Simulation summary

We ran PET-OMat-S (machine-learned potential) on rhombohedral LaZnPO in R-3m and found that its K_0 is 91 GPa.
When monoclinic Mg3CdSSeTe2 in Cm is calculated with PBEsol, the K_0 is 44 GPa.
We ran PET-MAD-S 1.6 (machine-learned potential) on triclinic Ag2CdGeS2TeSe in P1 and found that its K_0 is 45 GPa.
When tetragonal Mg2CdZnSe4 in P-4m2 is calculated with MACE-MPA-0 (machine-learned potential), the K_0 is 46 GPa.
We ran PBEsol on Hg7Se5Te2 in R3m and found that its K_0 is 48 GPa.
When tetragonal NaZn2AlS4 in I-42m is calculated with HSE06, the K_0 is 61 GPa.
When BaRh2Cd in R-3m is calculated with PET-OMat-S (machine-learned potential), the K_0 is 57 GPa.
When cubic CaMg3Te4 in Pm-3m is calculated with r2SCAN, the K_0 is 47 GPa.
When orthorhombic Sc2GaAl in Pmma is calculated with PBEsol, the K_0 is 82 GPa.
We ran PBEsol on monoclinic SrO2 in C2/c and found that its K_0 is 75 GPa.
We ran PBEsol0 on cubic SrCaSn in F-43m and found that its K_0 is 32 GPa.
When Pb3P4 in P-43m is calculated with PET-OMat-S (machine-learned potential), the K_0 is 31 GPa.
When MoPt6Zn in P4/mmm is calculated with PBEsol, the K_0 is 267 GPa.
We ran PBEsol on tetragonal LiAgZnGeTe4 in I-4 and found that its K_0 is 38 GPa.
We ran BEEF-vdW on GaBr2I in P-1 and found that its K_0 is 6 GPa.
We ran PET-OMat-S (machine-learned potential) on orthorhombic AlB4N5 in Imm2 and found that its K_0 is 309 GPa.
We ran SevenNet-0 (machine-learned potential) on tetragonal ScZrO in P4/nmm and found that its K_0 is 128 GPa.
When Ba3S2Te in P-3m1 is calculated with PBEsol, the K_0 is 41 GPa.
When trigonal ZrPt3S8 in P-3m1 is calculated with PET-OMat-S+D3(BJ) (machine-learned potential), the K_0 is 46 GPa.
We ran HSE12s on hexagonal ZnNi2Cu3 in P6/mmm and found that its K_0 is 120 GPa.
We ran PBEsol on trigonal CsLiZn2P2 in P-3m1 and found that its K_0 is 48 GPa.
When tetragonal SrYSi in I4/mmm is calculated with PBEsol, the K_0 is 44 GPa.
When orthorhombic Mo3Al in Immm is calculated with PBEsol, the K_0 is 229 GPa.
We ran PBEsol on orthorhombic Ta3Cd in Cmmm and found that its K_0 is 168 GPa.
When cubic LaAu4In in F-43m is calculated with SOGGA, the K_0 is 124 GPa.
We ran PBEsol on Cd3MgSe3Te in P3m1 and found that its K_0 is 47 GPa.
We ran PBEsol on cubic Li4AuCl3 in Pm-3m and found that its K_0 is 33 GPa.
When orthorhombic Ca2AgPtIn4 in Amm2 is calculated with PET-OMat-S (machine-learned potential), the K_0 is 55 GPa.
When tetragonal InPO4 in I-4 is calculated with WC, the K_0 is 19 GPa. Measurements on InPO4 (Cmcm) find a bulk modulus of 97 GPa (powder, synchrotron XRD in a diamond anvil cell).
When tetragonal Y3LuZn2In2 in I4mm is calculated with PBEsol, the K_0 is 68 GPa.
When tetragonal LaCo2SnSi in I4mm is calculated with PET-OMat-S (machine-learned potential), the K_0 is 96 GPa.
We ran SevenNet-0 (machine-learned potential) on SnPb4S2Te3 in Cm and found that its K_0 is 30 GPa.